Q: What does r²SCAN+rVV10 give for magnesium- and hafnium-codoped wurtzite GaN, with 16.7% and 16.7% of cation sites occupied, respectively ((0001) film, biaxial strain ε = +2%, one quasi-random cation arrangement in a Ga32Mg8Hf8N48 cell) (remark: not checked against measurements)?
A: The a lattice parameter is 3.344 Å and the unit-cell edge c is 5.111 Å.

Q: What does r²SCAN+rVV10 give for the rutile phase of TiO2 ((001) film coherently strained to IrO2, space group P42/mnm, ideal rutile axes with a ≤ b) (remark: not checked against measurements)?
A: The unit cell parameter a is 4.474 Å, the cell length b is 4.474 Å, the cell parameter along the c axis is 3.002 Å and the cell volume per formula unit is 30.04 Å3.

Q: What does LDA give for zinc- and titanium-codoped wurtzite GaN, with 8.33% and 8.33% of cation sites occupied, respectively ((0001) film, biaxial strain ε = +2%, one quasi-random cation arrangement in a Ga40Zn4Ti4N48 cell) (remark: not checked against measurements)?
A: The a lattice parameter is 3.233 Å and the unit-cell edge c is 5.074 Å.

Q: What does r²SCAN+rVV10 give for planar-constrained hexagonal h-AlN with 16.7% of the cations replaced by Li and 16.7% by V (cell and ions relaxed to zero stress, single Al32Li8V8N48 SQS cell) (remark: not checked against measurements; an electronic state is unsure)?
A: The a lattice parameter is 3.312 Å and the unit-cell edge c is 4.141 Å.

Q: What does PBEsol give for wurtzite Zn0.67Mg0.33O with Sc on 4.17% of the cation sites and compensating vacancies on 2.08% of the cation sites (stress-free, one quasi-random Zn29Mg16Sc2O48 cell) (remark: not checked against measurements)?
A: The a lattice parameter is 3.274 Å and the unit-cell edge c is 5.099 Å.

As measured, LuRh (Pm-3m) has a = 3.332 Å (diffraction).
Q: What does RPBE give for LuRh (Pm-3m)?
A: The unit-cell parameter a is 3.393 Å.

Task: estimate the LDA result for zinc blende GaN with Ca on 25% of the cation sites and Si on 25% of the cation sites (stress-free, one quasi-random Ga24Ca12Si12N48 cell) (remark: not checked against measurements).
Answer: a lattice parameter 4.544 Å

Task: estimate the r²SCAN+rVV10 result for RP Sr4Ti3O10 ((001) film at -1% biaxial strain, space group Cmce, the ideal Ruddlesden-Popper cell's axes a ≤ b) (remark: not checked against measurements).
Answer: unit cell parameter a 3.854 Å, cell length b 3.854 Å, cell parameter along the c axis 28.283 Å, cell volume per formula unit 210.09 Å3 and ⟨B–X–B⟩ angle (B = octahedral cation, X = bridging anion) 175.9 °

Task: estimate the r²SCAN+rVV10 result for polar orthorhombic (Pca21) Hf0.5Zr0.5O2 with S on 3.12% of the anion sites (cell and ions relaxed to zero stress, single Hf16Zr16O62S2 SQS cell) (remark: not checked against measurements).
Answer: a lattice parameter 5.280 Å, b-axis length 5.077 Å and unit-cell edge c 5.075 Å

Task: estimate the PBEsol result for anatase-type TiO2 containing 1 oxygen vacancy and 1 Ti-site Mg for every 16 formula units (most stable configuration found, fully relaxed, Pm symmetry, ideal anatase axes, a ≤ b) (remark: not checked against measurements).
Answer: unit cell parameter a 3.759 Å, cell length b 3.796 Å, cell parameter along the c axis 9.683 Å, cell volume per formula unit 34.54 Å3 and maximum lattice angle deviation from 90° 0.3 °

Task: estimate the r²SCAN+rVV10 result for wurtzite ZnO:Hf with 4.17% cation-site substitution and 4.17% of cation sites vacant for charge compensation (cell and ions relaxed to zero stress, single Zn44Hf2O48 SQS cell) (remark: not checked against measurements).
Answer: a lattice parameter 3.247 Å and unit-cell edge c 5.131 Å

Measurements on CaGe (Cmcm) find a = 4.57, b = 10.832, c = 3.998 Å (single crystal, 200 K, single-crystal X-ray diffraction, on the paper's own axes).
Task: estimate the PBEsol result for CaGe (Cmcm) (axes c < a < b).
Answer: unit-cell parameter a 4.496 Å, b-axis length 10.755 Å and unit-cell edge length c 3.969 Å

Q: What does LDA give for the rutile phase of TiO2 ((110) film at +3% biaxial strain, space group Ima2, the ideal rutile cell's axes a ≤ b) (remark: not checked against measurements)?
A: The unit cell parameter a is 4.587 Å, the cell length b is 4.587 Å, the cell parameter along the c axis is 3.007 Å, the cell volume per formula unit is 31.59 Å3 and the maximum lattice angle deviation from 90° is 2.6 °.

Task: estimate the r²SCAN result for w-Al0.83Sc0.17N:La with La at 16.7% of cation sites (cell and ions relaxed to zero stress, single Al32Sc8La8N48 SQS cell) (remark: not checked against measurements).
Answer: a lattice parameter 3.333 Å and unit-cell edge c 5.210 Å

Task: estimate the LDA result for Sc-substituted AlN in the zinc blende structure, with a Sc cation site fraction of 41.7% (cell and ions relaxed to zero stress, single Al28Sc20N48 SQS cell).
Answer: a lattice parameter 4.534 Å

Experiment gives CaNi2Si2 (I4/mmm) a = 3.987, c = 9.672 Å (diffraction).
Q: What does r²SCAN give for CaNi2Si2 (I4/mmm)?
A: The unit-cell parameter a is 3.961 Å and the unit-cell edge length c is 9.646 Å.